Simulation summary

With GGA-PBEsol, we obtain for RbYCdN2 (Pm) a calculated electronic band gap of 0.0 eV.

Calculations on trigonal PtBi₂ (P31m, trigonal) (+1.2% biaxial strain in the (0001) plane) with GGA-PBE yield a calculated electronic band gap of 0.0 eV. Experimentally, unstrained PtBi2 (trigonal layered, P31m) has a band gap of 0 eV (metallic, no gap).

Calculations on CsPbCl3 (R3m) with HSE06@PBE yield a calculated electronic band gap of 2.5 eV.

Calculations on Cu2O (Pn-3m) with r2SCAN meta-GGA yield a calculated electronic band gap of 0.7 eV. Experiment gives it a band gap of 2.2 eV (0 K).

Calculations on Te-I (+1% biaxial strain in the (0001) plane) with DFT-LDA (remark: doubtful: the gap is so narrow that the bands may be crossed or inverted) yield a calculated electronic band gap of 0.0 eV. When unstrained Te (P3121) is measured, the band gap is 0.34 eV (bulk).

Calculations on cubic CaSnO₃ with GW (G₀W₀@LDA) yield a calculated electronic band gap of 3.6 eV. In experiments on CaSnO3 (orthorhombic perovskite), the band gap is 4.4 eV.

With HSE06 hybrid DFT, we obtain for cubic RbAlO₂ (Fd3̄m, cubic) a calculated electronic band gap of 5.1 eV.

With GGA-PBEsol, we obtain for orthorhombic CO₂ (Ima2, orthorhombic) (+1% biaxial strain in the (010) plane) a calculated electronic band gap of 6.9 eV.

With LDA (VWN), we obtain for HfZr2NbO8 (P-4m2) a calculated electronic band gap of 0.0 eV.

With HSE06@PBE, we obtain for AlAsO4 (I-4) (+1.6% biaxial strain in the (001) plane, other dimensions held) a calculated electronic band gap of 6.3 eV.

Calculations on TcNBr (P-6m2) with r2SCAN meta-GGA yield a calculated electronic band gap of 0.0 eV.

With r2SCAN+D3(BJ), we obtain for trigonal NbMo₂S₃Se₃ (P3m1, trigonal) (+2.25% biaxial strain in the (0001) plane, other dimensions held) a calculated electronic band gap of 0.0 eV.